In3AlNSb3 (space group Pmm2), +1% biaxial strain in the (001) plane, other dimensions held by PBE => ⟨d_NN⟩ 2.604 Å, min. In–1NN distance 2.381 Å, maximum distance from In to its first-shell neighbors 2.845 Å
In3GaTeSe3 (space group P3m1), +2.4% biaxial strain in the (0001) plane by PET-OMat-S+D3(BJ) (machine-learned potential) => atomic volume 30.6 Å³/atom
tetragonal lanthanum titanium aluminum oxide La3TiAl2O9 (space group P4/mmm) by MACE-MPA-0 (machine-learned potential) => minimum optical phonon frequency ω_min at the Γ point (imaginary modes negative) 62.18 cm-1
trigonal ordered Ge0.125Si0.875 (space group P3m1) by r²SCAN+rVV10 => atomic volume 20.3 Å³/atom
NbZr2O6 (space group P-3m1), +2.4% biaxial strain in the (0001) plane by PBEsol => atomic volume 10.8 Å³/atom
monoclinic barium gallium arsenide BaGa2As2 (space group P21/c), -3% (010) biaxial strain by PBEsol (remark: doubtful) => strain-induced change in total energy 13.99 meV atom⁻¹
Mg2TiGeO6 (space group R3) by PBE => lattice parameter a 5.067 Å, unit-cell edge length c 13.93 Å, calculated density 4.262 g cm⁻³, ⟨d_NN⟩ 1.923 Å
FePt2Au (space group P4/mmm) by MACE-MPA-0 (machine-learned potential) (remark: not the ground state) => bulk modulus 202 GPa
cubic perovskite lead metastannate (space group Pm-3m) by B3PW91 => calculated band gap 2.94 eV [measured: PbSnO3 (Fd-3m): band gap = 2.8 eV (powder, UV-vis diffuse reflectance)]
tetragonal titanium dioxide (space group P42/mnm), same cell size and shape as SnO2 by HSE06 => calculated band gap 2.81 eV [measured: unstrained TiO2 (anatase, I41/amd): band gap = 3.3 eV (approximate value)]
orthorhombic Hf4CN3 (space group Cmmm) by PBEsol => formation energy from the elements -1.79 eV per atom
CsNaHI (space group P4mm) by PBE => calculated density 3.089 g cm⁻³, ⟨d_NN⟩ 2.717 Å, lattice parameter a 4.428 Å, unit-cell edge length c 7.780 Å, mean distance d_avg of the 4 nearest atoms from the Cs site 3.225 Å